Simulation summary

We ran MACE-MPA-0 (machine-learned potential) on a neutral In vacancy in In3Na (Pm-3m) (32-atom cell, In-rich) and found that its formation energy is 0.45 eV.
When the (110) surface of CaTi2WO8 (C2/m) (14.1 Å film) is calculated with HSE06 hybrid DFT, the computed band gap is 3.73 eV.
When TiBa2O4 (P2_1/c) is calculated with GW (G₀W₀@r2SCAN), the computed widest gap near the Fermi level is 5.945 eV and the computed gap between filled and empty levels is 5.945 eV.
When Bi2S3 (R-3c) is calculated with SevenNet-l3i5 (machine-learned potential), the volume is 28.1 Å³/atom. In experiments on Bi2S3 (Pnma), the volume is 25.11 Å³/atom (diffraction).
When CaSr2Ba3 (Cmmm) is calculated with DFT (PBEsol), the volume is 52.4 Å³/atom.
When an Al dopant on an In site (site 2 of 2) in In4AgAu15 (P4/mmm) (1 in 8) is calculated with r2SCAN meta-GGA (remark: doubtful: this method may have relaxed the cell to another structure than the given one), the substitution energy is -0.17 eV.
We ran TM on a (001)-oriented surface of AuTiHfN (Cmcm) (6.4 Å film) and found that its density of states within about 0.2 eV of the Fermi level is 0.620 states/eV per atom.
We ran r2SCAN meta-GGA on a Hf dopant on a Ca site (next to 6 As and 6 Cu) in Ni2Cu2Ca3As4 (P-3m1) (1 in 9) and found that its lattice constant a is 4.028 Å, its lattice constant c is 14.51 Å, its mean distance from the doped site to its 12 nearest neighbours is 2.990 Å and its change in volume per atom is -2.413 %.
We ran HISS on a (100)-oriented surface of TaLa2N3O (Immm) (5.9 Å film) and found that its computed smallest direct gap is 1.710 eV.
We ran r2SCAN+D3(BJ)-ATM on a (11-20)-oriented surface of BiAuSr (P-6m2) (11.9 Å film) and found that its work function is 3.36 eV.
We ran MACE-MPA-0 (machine-learned potential) on Pt4NiCo2Mn (Fmm2) and found that its shear modulus (Hill average) is 71.24 GPa, its Young's modulus (Hill average) is 191.5 GPa, its highest zone-centre vibration of the computed cell is 220.2 cm⁻¹, its energy of mixing from MnCo2Ni5 and MnCo2Pt5 in the Fmm2 structure is -32.61 meV/atom, its Poisson's ratio (Hill average) is 0.344 and its longitudinal speed of sound in a polycrystal is 4.450 km/s.
When Zn substituting for Ga in Sc5Ga2Te (Fmmm) (1 in 8) is calculated with TM, the density of states within about 0.4 eV of the Fermi level is 1.114 states/eV per atom.
We ran DFT (PBEsol) on a (001)-oriented surface of Ga2NiCa (Cmcm) (6.9 Å film) (remark: doubtful) and found that its density of states within about 0.2 eV of the Fermi level is 0.511 states/eV per atom.
We ran DFT (PBEsol) on Cd5STeSe3 (Cm) and found that its formation energy is -0.43 eV/atom.
When a neutral Sr-on-Ta antisite in IrTaSr (P4/nmm) (24-atom cell) is calculated with r2SCAN meta-GGA, the mean outward shift of the defect site's first shell of neighbours is 0.230 Å and the largest shift of a host atom is 0.234 Å.
We ran HSE06 hybrid DFT on Al3CuY3Si2 (P-62m) (remark: doubtful: it includes the strain energy of another functional's geometry) and found that its formation energy is -0.71 eV/atom.
We ran r2SCAN meta-GGA on a neutral Pd vacancy (12-fold site) in SnPd5Se (P4/mmm) (28-atom cell) and found that its mean outward shift of the defect site's first shell of neighbours is -0.044 Å and its largest shift of a host atom is 0.086 Å.
We ran r2SCAN meta-GGA on a Re dopant on a Sc site in rock-salt ScN (1 in 16) and found that its computed gap between filled and empty levels is 0.000 eV.
We ran HSE06 hybrid DFT on a neutral As self-interstitial in B6P3AsSb2 (Cm) (36-atom cell) and found that its computed widest gap near the Fermi level is 0.375 eV and its computed gap between filled and empty levels is 0.000 eV.
When a neutral O vacancy (site 3 of 8) in Mg3CdZn4O8 (P3m1) (48-atom cell, from the pure elements) is calculated with r2SCAN meta-GGA, the formation energy is 2.00 eV.
When a (100) surface slab of SnAs (about 8 Å thick, with In for the outermost Sn) is calculated with r2SCAN meta-GGA (remark: doubtful), the density of states within about 0.2 eV of the Fermi level is 0.336 states/eV per atom.
We ran r2SCAN+rVV10 on a (101)-oriented surface of AuCo2Hf2 (P4/mbm) (10.2 Å film) (remark: doubtful: it includes the strain energy of another functional's geometry) and found that its surface energy is 2.39 J/m2.
We ran DFT (PBEsol) on Br substituting for Te (site 2 of 2) in Sn6S2SeTe3 (C2/m) (1 in 9) (remark: doubtful) and found that its substitution energy is -0.28 eV.
When Zn2SrF6 (C2/m) is calculated with DFT-LDA, the shear modulus (Hill average) is 14.40 GPa, the Young's modulus (Hill average) is 40.31 GPa, the Poisson's ratio (Hill average) is 0.400, the longitudinal speed of sound in a polycrystal is 4.415 km/s and the transverse speed of sound in a polycrystal is 1.801 km/s.
We ran SCAN+rVV10 on a Hg dopant on an Ag site in Ag2CaS2 (P-3m1) (1 in 18) and found that its net spin moment of the cell is 0.925 μB and its largest spin moment on one atom is 0.206 μB.
When a Ca dopant on a La site (site 2 of 2) in GaLa5Te8 (I-4) (1 in 10) is calculated with HSE06 hybrid DFT, the computed widest gap near the Fermi level is 0.828 eV and the computed gap between filled and empty levels is 0.000 eV.
When the (100) surface of Zr3Ta2C5 (C2/m) (4.7 Å film) is calculated with r2SCAN+SOC (remark: doubtful: it includes the strain energy of another functional's geometry), the surface energy is 4.32 J/m2.
When a neutral Co-on-Br antisite in H4CoO2Br2 (C2/m) (27-atom cell) is calculated with HSE12s (remark: doubtful), the computed widest gap near the Fermi level is 2.675 eV.
When a Li dopant on a Mg site in Mg2BaGe2 (I4/mmm) (1 in 10) is calculated with TASK, the density of states within about 0.4 eV of the Fermi level is 0.168 states/eV per atom.
When B2 AlFe is calculated with PBEsol+DMFT, the largest lasting moment of a d shell in the paramagnet is 0.572 μB and the largest instantaneous moment of a d shell is 1.725 μB.
We ran HSE06+D3 on a 2D slab of ZnPbTe2 (R3m) (2 layers) and found that its computed band gap is 1.50 eV.
When a Fe dopant on a Ni site in AgNiCo2 (P4/mmm) (1 in 8) is calculated with r2SCAN meta-GGA, the density of states within about 0.4 eV of the Fermi level is 0.874 states/eV per atom, the spin polarisation near the Fermi level is -67.80 %, the net spin moment of the cell is 38.74 μB and the largest spin moment on one atom is 3.123 μB.